Calculated properties

| formula | symmetry | system | method | calculated band gap [eV] | experiment |
|---|---|---|---|---|---|
| MgGeO3 ilmenite | - | - | HSE06+D3(BJ) | 5.6 | MgGeO3 (Pbca): optical gap = 5.68 eV (polycrystal, 295 K, diffuse reflectance) |
| InTeS | Cmcm | at 1.5 GPa | DFT (PBEsol) | 0.0 | - |